Calculated properties

zinc-blende cadmium sulfide (space group F-43m) / PBEsol / cell volume per atom 24.8 A^3/atom [measured: volume = 24.81 Å³/atom (diffraction)]
LuSbI6 (space group C2) / MACE-MPA-0+D3(BJ) (machine-learned potential) / cell volume per atom 40.6 A^3/atom